First-principles data

SOGGA gives LaAgZnAl2 (space group #119) an average volume per atom of 20.1 Å³ per atom.
r²SCAN predicts that PtAgCu (space group #156) has a (ρλ)_ab of 7.805 10⁻¹⁶ Ω m² and a ρ_0 × λ (∥ c) of 13.67 10⁻¹⁶ Ω m².
HSE12s predicts that Ga4P3As (space group R-3m) has a calculated VBM–CBM gap of 0.00 eV. Measurements on GaP0.75As0.25 (alloy, F-43m) find a band gap of 2.12 eV (300 K, indirect, single-crystal epitaxial film, optical measurement).
vdW-DF-cx predicts that SrRh2Zn (space group #166) has an average volume per atom of 21.5 Å³ per atom.
PET-OMat-S (machine-learned potential) predicts that wurtzite CdS (space group #186) (-0.5% strain applied along the [1-100] axis) has a direction-averaged lattice contribution to the thermal conductivity at 300 K of 14.83 W/(m K), a lattice thermal conductivity κ_⊥ (normal to c) at 300 K of 14.25 W/(m K), a c-axis component of the lattice thermal conductivity tensor at 300 K of 16.00 W/(m K) and an isotopically pure lattice thermal conductivity κ_pure at 300 K, averaged over x, y and z of 15.54 W/(m K). Experimentally, unstrained CdS (P63mc) has a thermal conductivity of 20 W/(m K) (283 K, handbook value) and a thermal conductivity of 20 W/(m K) (along c, 300 K). Experimentally, unstrained CdS (greenockite, P63mc) has a thermal conductivity of 14 W/(m K) (in the basal plane).
GAM predicts that CdAuSn (space group F-43m) (on the lattice of AgAuSn) has a density of states N(E) averaged over approximately E_F ± 0.2 eV of 0.361 states/eV per atom, a mean carrier speed at the Fermi energy of 10.53 10⁵ m/s, a Drude ħω_p (rms average over x, y and z) of 6.567 eV and a ⟨ρλ⟩ (orientational average) of 12.53 10⁻¹⁶ Ω m².
SevenNet-0 (machine-learned potential) gives CrRh3 (space group #194) (remark: without LO-TO splitting) a highest-frequency Γ mode without LO–TO splitting of 248 cm^-1.
PBEsol+D3 predicts that CaClI (space group #12) (remark: doubtful) has an electron band mass of 1.23 m_e.
r²SCAN predicts that SnGeSiO6 (space group #149) has a ΔE_f of -2.17 eV/atom.
r²SCAN predicts that Au2InZn3 (space group #115) (lattice fixed to that of Au2InAl3) has an ab-plane electron-phonon resistivity at 300 K of 11.04 μΩ-cm, a phonon-limited electrical resistivity ρ_c at 300 K of 11.80 μΩ-cm, a λ_ep of 0.726 and an electron mean free path λ (300 K) of 8.943 nm.
r²SCAN gives BeZnGe2As4 (space group #82) (-1% strain applied along the [110] axis) an E_strain of 0.865 meV/atom and a uniaxial normal stress (compression negative) of -1.322 GPa.
HISS gives BaSc2ZnSe5 (space group I4/mcm) a calculated E_g^dir of 1.105 eV.